First-principles data

B2 TlCa | r2SCAN+rVV10 | atomic volume 28.1 Å3/atom; vs expt.: volume 28.47 Å³/atom (diffraction)
BaPd2P2 [I4/mmm] | r2SCAN+rVV10 | atomic volume 20.7 Å3/atom
Al3NbV2O12 [C2/m] | r²SCAN | atomic volume 11.0 Å3/atom
SnTl2Na [P4/mmm, tetragonal] | r²SCAN | atomic volume 27.2 Å3/atom
Mg3P2 [P-3m1] | r2SCAN+rVV10 | atomic volume 19.3 Å3/atom; vs expt.: Mg3P2 (Pn-3m): volume 20.75 Å³/atom (diffraction)
Li3GeO [P4/mmm, tetragonal] | r²SCAN | atomic volume 12.2 Å3/atom
TcPoS [F-43m, cubic] | r²SCAN | atomic volume 23.0 Å3/atom
HfMgNaH5 [R3m, rhombohedral] | r²SCAN | atomic volume 10.1 Å3/atom
NiCaO3 [R-3c, rhombohedral] | r²SCAN | atomic volume 10.0 Å3/atom
BiNaP2S6 [P2_1, monoclinic] | r²SCAN | atomic volume 23.0 Å3/atom
Be2Pd [I4/mmm, tetragonal] | r²SCAN | atomic volume 10.3 Å3/atom
Pb2Hg2TmNa3 [R3m, rhombohedral] | r²SCAN | atomic volume 25.4 Å3/atom
niobium dioxide chloride (NbO2Cl) [P2_1/m, monoclinic] | optB86b-vdW | atomic volume 16.0 Å3/atom
NbO2(ClO2) [C2] | r2SCAN+rVV10 | atomic volume 15.1 Å3/atom
Sn3PO4F3 [R3, rhombohedral] | r2SCAN+rVV10 | atomic volume 16.6 Å3/atom; vs expt.: volume 17.34 Å³/atom (diffraction)
La3Ge2Cl [Immm, orthorhombic] | r²SCAN | atomic volume 29.8 Å3/atom